First-principles data

When InAsF6 (R-3) is calculated with a fit to the RPA's screening (on r2SCAN's bands), the inverse range of the screening is 1.33 Å⁻¹.
We ran r2SCAN meta-GGA on CoGeSi (F-43m, #216) and found that its net moment is 0.00 μB/atom.
When Cu2Al3 (P-3m1, #164) is calculated with r2SCAN meta-GGA, the bulk modulus is 117 GPa.
When CaPd3O4 (Pm-3n, #223) is calculated with r2SCAN, with independent particles, the film's extinction coefficient k at 193 nm is 1.34, the film's refractive index n at 193 nm is 1.85 and the thickness for an optical density of 3 at 193 nm is 79 nm.
We ran HSE06 hybrid DFT on Ba2ThZrO6 (C2/m, #12) and found that its calculated band gap is 5.37 eV.
When the (014) surface of Pd2Ge (Pnma) is calculated with r2SCAN meta-GGA, the work function is 4.64 eV.
When CuGaO2 (Pna21) is measured, the band gap is 1.47 eV (powder, diffuse reflectance absorption edge). We ran r2SCAN meta-GGA on delafossite copper(I) gallium oxide and found that its calculated least direct gap is 2.20 eV.
When Cd3Te2Se (Cc, #9) is calculated with r2SCAN with independent particles and HSE06's gap, where absorption reaches 1 per μm, the photon energy at which absorption reaches 1 per μm is 1.52 eV.
When Fe2Co4GaSi (R-3m) is calculated with r2SCAN meta-GGA, the net moment is 1.38 μB/atom.
When GdBi3Fe4O12 (Pm) is calculated with r2SCAN meta-GGA (remark: the magnetic order is undecided), the largest atomic moment is 6.86 μB, the magnetisation is 0.34 T and the lead of parallel spins over the best other order is -215 meV per magnetic atom.
We ran Meep, on r2SCAN on rock-salt TiN (Fm-3m) and found that its wire-grid extinction ratio at 365 nm is 10.8 dB and its wire-grid transmittance at 365 nm is 71 %.
We ran r2SCAN+rVV10 on BiZn2VO6 (Pnma, #62) and found that its bulk modulus is 103 GPa.
We ran r2SCAN+U on ZrWO4 (P-1, #2) (nonmagnetic calculation) and found that its energy of formation is -2.77 eV/atom.
When Sc5Ga2Bi (I4/mcm) is calculated with r2SCAN meta-GGA, the bulk modulus is 74 GPa.
We ran r2SCAN meta-GGA on the (11-21) surface of Nb2Fe3Al (P63/mmc) and found that its surface energy is 2.59 J/m2.
We ran r2SCAN+rVV10 on monazite-type calcium selenate and found that its net moment is 0.00 μB/atom.
When NaAs (P212121, #19) is calculated with r2SCAN meta-GGA, the volume is 24.1 Å³/atom.
We ran r2SCAN meta-GGA on Zr2SnGe3 (Pmma) and found that its net moment is 0.00 μB/atom.
We ran r2SCAN meta-GGA on the (0001) surface of Ba5Nb4O15 (P-3m1) and found that its ionization energy is 5.06 eV.
We ran r2SCAN+rVV10 on lead thiohypodiphosphate (P21/c, #14) and found that its volume is 23.2 Å³/atom.
When kesterite Ag2ZnGeS4 (I-4, #82) is calculated with AMSET without the carriers' screening of phonons (r2SCAN's bands fitted to HSE06's, with spin-orbit coupling), the mobility of holes at 900 K by AMSET is 3 cm²/(V s), the peak power factor with holes at 900 K by AMSET is 10.9 μW/(cm K²), the Seebeck coefficient with 10¹⁹ holes per cm³ at 900 K by AMSET is 577 μV/K, the peak figure of merit with holes at 900 K for an assumed lattice is 0.71, the mobility of holes at 900 K by AMSET along the second-best axis is 3 cm²/(V s) and the rate at which polar phonons scatter holes in the pure crystal at 900 K is 346.9 per ps.
When CrMnB3 (Cmcm, #63) is calculated with r2SCAN, harmonic, the lowest optical phonon at Γ (negative if imaginary) by r2SCAN is 157 cm⁻¹, the highest phonon at Γ without the LO shift by r2SCAN is 877 cm⁻¹, the lowest phonon among the waves that double the cell (negative if imaginary) by r2SCAN is 88 cm⁻¹, the most imaginary phonon (negative, or 0 if there is none) by r2SCAN is 0 cm⁻¹, the top of the phonon spectrum by r2SCAN is 895 cm⁻¹ and the mean phonon frequency by r2SCAN is 465 cm⁻¹.
We ran r2SCAN meta-GGA on the (11-20) surface of CdAl4As4S (R3m, #160) and found that its surface energy is 0.76 J/m2.
We ran r2SCAN meta-GGA on Er4HgS2 (Cmcm, #63) and found that its shear modulus is 40 GPa and its Young's modulus is 105 GPa.
We ran AMSET without the carriers' screening of phonons (r2SCAN's bands fitted to HSE06's, with spin-orbit coupling) on kesterite Ag2ZnSnTe4 and found that its Seebeck coefficient with 10¹⁹ holes per cm³ at 900 K by AMSET is 402 μV/K and its rate at which polar phonons scatter holes in the pure crystal at 900 K is 62.5 per ps.
When CuAu-ordered GaAlAs2 is calculated with HSE06 hybrid DFT, the calculated least direct gap is 1.97 eV and the calculated band gap with spin-orbit coupling is 1.76 eV.
When ErNi6Si4 (P-6m2, #187) is calculated with r2SCAN meta-GGA, the volume is 12.3 Å³/atom.
We ran r2SCAN meta-GGA on the (110) surface of Ba8In8O19 (Cm, #8) and found that its surface energy is 0.95 J/m2.
When Sc2CoIn8 (P4/mmm, #123) is calculated with r2SCAN meta-GGA, the shear modulus is 34 GPa and the Young's modulus is 88 GPa.
We ran DD-RSH-CAM with spin-orbit coupling on β-lutetium disilicate and found that its calculated excess of the least direct gap over the band gap by DD-RSH-CAM is 0.00 eV.
We ran r2SCAN meta-GGA on Sc3FeAl3Ge2 (P-62m, #189) and found that its largest atomic moment is 1.56 μB, its magnetisation is 0.00 T, its size of the spin polarisation at Fermi level is 0.00 % and its lead of parallel spins over the best other order is -52 meV per magnetic atom.
When Cs3ErTe3 (C2/m, #12) is calculated with HSE06 hybrid DFT, the volume is 54.0 Å³/atom.